Calculated properties

Compound  Space group  Case  Functional  Remark  Result  lab value
KNa2Cl3  Immm  +2% uniaxial strain along [100]  PBEsol  -  atomic volume 24.9 Å^3/atom  -
MgS  F-43m  -  LDA  -  bulk elastic modulus 58 GPa  MgS (Fm-3m): bulk modulus = 78.9 GPa
Sr2ZrSnO6  I4/m, tetragonal  +1.5% biaxial strain in the (001) plane  vdW-DF-cx  -  m_e* 0.49 mₑ  -
LiAuI4  P2_1/c, monoclinic  +1.5% biaxial strain in the (001) plane  LAK  -  m_e* 0.84 mₑ  -
aluminum phosphate  P-42_1m, tetragonal  -  PBEsol  -  calculated bandgap 3.70 eV  AlPO4 (phase not stated): optical gap = 8.1 eV
rhombohedral BiFeO3  R3c  -  HSEsol  -  calculated bandgap 3.11 eV  -
WMoS3Se  P3m1, trigonal  +0.5% biaxial strain in the (0001) plane  GW (G0W0@LDA)  doubtful  calculated bandgap 1.14 eV  -
tetragonal perovskite lead titanate  -  -  vdW-DF  -  calculated bandgap 2.11 eV  -
Mo3Co  P4/mmm  on the lattice of Fe3Co  PBEsol  -  mean density of states in a window of roughly ±0.2 eV centred on E_F 1.086 states/eV per atom; ⟨v_F⟩ 4.080 10⁵ m/s; spin polarisation near the Fermi level -8.65 %; largest local magnetic moment (spin contribution) 0.641 μB  -
chalcopyrite silver aluminum telluride  -  -  PBE  without LO-TO splitting  maximum zone-center phonon frequency (no LO-TO splitting) 301 cm-1  -
shcherbinaite (vanadium pentoxide)  -  +1% biaxial strain in the (100) plane  PBE  -  calculated bandgap 1.92 eV  unstrained V2O5 (Pmmn): band gap = 2.35 eV
palladium diarsenide  C2/c, monoclinic  -  PBEsol  -  m_h* (harmonic average over directions) 0.187 mₑ  -
CaCdCl4  -  sheet, -1.5% uniaxial strain in its plane, at right angles to a shortest lattice vector  HSE06  -  calculated bandgap 5.53 eV  -
TiVSi4  Amm2, orthorhombic  -  MS2  -  mean density of states in a window of roughly ±0.2 eV centred on E_F 0.444 states/eV per atom  -
PtS-type platinum(II) oxide  -  -  MACE-MPA-0 (machine-learned potential)  doubtful: it relaxed to a cell whose proportions differ from the given one's by over 8%  formation energy -0.39 eV per atom  formation enthalpy = -71.2 kJ/mol (298 K)
GaZn  P-6m2, hexagonal  -  PET-OMAD-S (machine-learned potential)  doubtful: it relaxed to a cell whose proportions differ from the given one's by over 8%; without LO-TO splitting  maximum zone-center phonon frequency (no LO-TO splitting) 163 cm-1  -
yttrium nitride  P6_3/mmc, hexagonal  started as wurtzite  PBEsol  -  energy relative to the rock-salt phase 124.7 meV per atom  -
BaMn3O4  R-3c, rhombohedral  -  PBE+U  -  atomic volume 14.9 Å^3/atom  -
germanium  -  -  GFN1-xTB (tight binding)  -  H_V (empirical estimate) 4.998 GPa; longitudinal sound speed in the polycrystalline material 4.790 km s⁻¹; aggregate shear-wave velocity V_S 2.587 km s⁻¹; elastic Debye temperature θ_D 296.4 K  Knoop hardness = 7.65 GPa, longitudinal speed of sound = 5.5 km/s (single crystal), transverse speed of sound = 3.26 km/s, Debye temperature = 374 K (compiled low-temperature limit)
MgPb  P4/mmm, tetragonal  +1.2% biaxial strain in the (001) plane  LDA  -  atomic volume 25.0 Å^3/atom  -
GaB5P6  P31m, trigonal  -  HSE06@PBE  -  calculated bandgap 1.70 eV  -
ordered Ge0.5Si0.5C  P3m1, trigonal  P3m1 order with 38% unlike pairs  PET-MAD-S 1.6 (machine-learned potential)  -  E_rel (reference: P3m1 ordering, 25% unlike pairs) -1.363 meV per atom  -
ordered Ta0.5Nb0.5C  R-3m, rhombohedral  -  rSCAN  -  mean density of states in a window of roughly ±0.2 eV centred on E_F 0.316 states/eV per atom; ⟨v_F⟩ 8.075 10⁵ m/s  -
CdZnSSe  Pmm2, orthorhombic  +1.6% uniaxial strain along [001], other dimensions held  PBE  -  average distance from each atom to its closest neighbor 2.476 Å; min. Se–1NN distance 2.500 Å; first-shell Se bond distance (max.) 2.668 Å  -
MoSSe  -  sheet, +1% biaxial strain in its plane  HSE06@PBE  doubtful  ionization potential 6.15 eV  -
Ru  Fm-3m  -  CHGNet 0.3.0 (machine-learned potential)  -  atomic volume 14.0 Å^3/atom  Ru (P63/mmc): volume = 13.55 Å³/atom (diffraction)
CoRh  P4/mmm  at 6 GPa  PBE  -  mean density of states in a window of roughly ±0.2 eV centred on E_F 1.204 states/eV per atom; spin polarisation near the Fermi level -29.54 %; largest local magnetic moment (spin contribution) 1.821 μB  -
Ca3Fe2O5  Immm, orthorhombic  -  PBE+U  -  cell parameter a 3.276 Å; lattice constant b 3.908 Å; c-axis length 20.51 Å  -
VTiTe4  P2/m, monoclinic  -  vdW-DF-cx  doubtful: it includes the strain energy of another functional's geometry  formation energy -0.49 eV per atom  -
ZrCrP  Pnma  -  PBE  -  largest local magnetic moment (spin contribution) 1.730 μB  -
ordered ZrS0.5Se1.5  P3m1, trigonal  -  HSEsol  -  calculated bandgap 0.73 eV  -
gray tin (tin)  -  -  MACE-MPA-0 (machine-learned potential)  -  atomic volume 35.8 Å^3/atom  volume = 34.19 Å³/atom (diffraction)